DFT results

formula; space group; case; functional; remark; result; experiment
Mn3Rh; Pm-3m; +2.25% biaxial strain in the (001) plane; AM05; doubtful; lowest zone-centre optic mode frequency (negative when imaginary) 20.72 cm^-1; -
tetragonal AlSb₂O₄Br; P4/mmm; -; TASK; -; "hole effective mass (harmonic mean over directions) 0.671 m0; median ħω of optical transitions 7.119 eV"; -
Al2PBi; I-42d; -; HSE06 hybrid DFT; -; computed E_gap 1.47 eV; -
trigonal Mo₃S₂Se₄; P3̄m1; -; PBEsol+DMFT; -; "largest persistent d-electron local moment in the paramagnet 0.092 μB; largest instantaneous d-shell moment m_inst 1.790 μB; quasiparticle mass enhancement 1.112"; -
tetragonal Os₂YP₂; I4/mmm; -; DFT (PBEsol); without LO-TO splitting; highest optical phonon frequency at Γ 460 cm^-1; -
rhombohedral AlInSc₂N₄; R3m; -; DFT (PBEsol); -; "single-crystal elastic constant C13 99.19 GPa; single-crystal elastic constant C33 438.9 GPa; single-crystal elastic constant C44 121.0 GPa; VRH Poisson's ratio 0.238; longitudinal sound speed in the polycrystalline material 8.426 km s⁻¹; transverse elastic wave velocity in the polycrystal 4.942 km s⁻¹"; -
triclinic AuPdPt₂Sr₈; P1̄; -; DFT (PBEsol); -; average volume per atom 38.3 Å³/atom; -
monoclinic ZnHgSe₂; Cm; external pressure of 4 GPa; r2SCAN meta-GGA; without LO-TO splitting; highest optical phonon frequency at Γ 239 cm^-1; -
hexagonal PtCaP; P6̄m2; -; OFR2; -; average volume per atom 19.6 Å³/atom; -
orthorhombic Ga₂CaS₄; Cccm; -; r2SCAN meta-GGA; -; average volume per atom 22.2 Å³/atom; Ga2CaS4 (P21/c): volume = 22.55 Å³/atom (270 K, diffraction)
Ga5P4Sb; Cm; -; DFT-LDA; doubtful; hole effective mass (harmonic mean over directions) 0.167 m0; -
tetragonal Mg₂SSe; P4̄m2; -; PET-OMat-S (machine-learned potential); -; average volume per atom 25.0 Å³/atom; -
monoclinic GeCSi₆; Pm; -; DFT-LDA; -; "average DOS within approximately ±0.4 eV of the Fermi level 0.104 states/eV per atom; maximum phonon frequency at Γ (simulation cell) 700.1 cm^-1; energy of mixing ΔE_mix (reference states: GeSi₃ and CSi₃, both in space group P2/m) 22.08 meV per atom"; -
BiAgCs₂Cl₆ double perovskite; -; under biaxial strain of -2.4% in the (001) plane; DFT (PBEsol); -; computed min. direct gap 2.570 eV; -
Mg2Zn3S3Te2; R3m; +2% uniaxial strain along [1-100], other dimensions held; r2SCAN meta-GGA; -; "elastic strain energy 2.811 meV per atom; longitudinal stress in uniaxial tension (+) or compression (−) 1.818 GPa"; -
cubic SnNb₃; -; -; r2SCAN-L; -; average DOS within approximately ±0.2 eV of the Fermi level 1.511 states/eV per atom; -